scheelite-type CaZnF4; DFT-HSE06; computed least direct gap 7.84 eV
Hg3SeS2 [Cc]; DFT-HSE06; computed least direct gap 0.15 eV; density 7.61 g/cm³; energy above competing phases 3 meV/atom
Al2Ge2O7 [C2/c]; r2SCAN0; computed least direct gap 7.04 eV; density 4.17 g/cm³; energy above competing phases 29 meV/atom
Ba5SrO6 [C2/m]; DFT-HSE06; computed least direct gap 3.48 eV
Ag2MgSiSe4 [I-4]; DFT-HSE06; computed least direct gap 2.28 eV
GaAlO3 [Pna2_1]; DFT-HSE06; computed least direct gap 5.45 eV; vs experiment: GaAlO3 (alloy, R-3c): band gap 6.45 eV (film, XPS energy-loss onset)
α-SrSiO3; PBE0; computed least direct gap 7.23 eV; density 3.64 g/cm³; energy above competing phases -67 meV/atom; vs experiment: density 3.65 g/cm³ (monoclinic)
CaCd3O4 [Cmmm]; r2SCANh; computed least direct gap 1.54 eV; density 7.01 g/cm³; energy above competing phases 2 meV/atom
Tl2BaSnTe4 [I-42m]; DFT-HSE06; computed least direct gap 1.17 eV
DySCl [P2_1/c]; DFT-HSE06 (remark: 4f levels left out); computed least direct gap 3.77 eV; computed band gap with spin-orbit coupling 3.66 eV
Bi2O3 [P-42_1c]; DFT-HSE06; computed least direct gap 2.86 eV; density 8.73 g/cm³; energy above competing phases 12 meV/atom; vs experiment: band gap 2.58 eV (β, tetragonal), density 9.14 g/cm³ (β, tetragonal)
AgCuHgGeS4 [I-4]; DFT-HSE06; computed least direct gap 1.07 eV
InVO4-I; DFT-HSE06; computed least direct gap 4.78 eV; density 4.62 g/cm³; energy above competing phases 20 meV/atom; vs experiment: InVO4 (phase not stated): density 4.61 g/cm³ (crystalline phase)
AgCuZnGeTe4 [I-4]; DFT-HSE06; computed least direct gap 1.01 eV; computed band gap with spin-orbit coupling 0.78 eV; density 5.85 g/cm³; energy above competing phases -3 meV/atom
Ga(NH3)2F3 [C2/m]; DFT-HSE06; computed least direct gap 7.64 eV
ordered Hg0.2Cd0.8S [I-4m2]; DFT-HSE06; computed least direct gap 1.68 eV
Ba2Ca(BO3)2 [C2/m]; DFT-HSE06; computed least direct gap 5.90 eV; computed band gap with spin-orbit coupling 5.90 eV
antifluorite K2Te; DFT-HSE06; computed least direct gap 2.96 eV; computed band gap with spin-orbit coupling 2.70 eV; density 2.48 g/cm³; energy above competing phases -181 meV/atom; vs experiment: density 2.51 g/cm³ (fluorite, X-ray)
spinel CuIn5S8; DFT-HSE06; computed least direct gap 1.24 eV; vs experiment: CuIn5S8 (alloy, Fd-3m): smallest direct gap 1.62 eV (300 K, photoresponse edge of a surface barrier)
Mg2HgZnS4 [I-42m]; DFT-HSE06; computed least direct gap 2.80 eV
beta-NaFeO2-type ZnGeN2; DFT-HSE06; computed least direct gap 3.28 eV; density 6.06 g/cm³; energy above competing phases -200 meV/atom; vs experiment: band gap 3.3 eV (orthorhombic)
Ag2HgGeSe4 [I-4]; r2SCANh; computed least direct gap 0.81 eV; computed band gap with spin-orbit coupling 0.74 eV; density 6.29 g/cm³; energy above competing phases -2 meV/atom
Ag2HgGeTeS3 [Cm]; DFT-HSE06; computed least direct gap 0.88 eV
K4ZnAs2 [R-3m]; HSE06+D3; computed least direct gap 1.60 eV; density 2.58 g/cm³; energy above competing phases 10 meV/atom